Within r2SCAN meta-GGA, the lanthanum chromium carbide LaCrC2 (Cc) is found to have a cell volume per atom of 15 Å³/atom.
Within r2SCAN meta-GGA, the europium gold germanide EuAuGe (P63/mmc) is found to have a cell volume per atom of 24 Å³/atom. In the lab, EuAuGe (Imm2) shows a volume of 22.27 Å³/atom (diffraction).
Within r²SCAN+U+rVV10, Ra2CrWO6 (I4/mmm) is found to have a cell volume per atom of 14 Å³/atom.
Within r²SCAN+U, colquiriite-type LiCaFeF6 is found to have a cell volume per atom of 12 Å³/atom.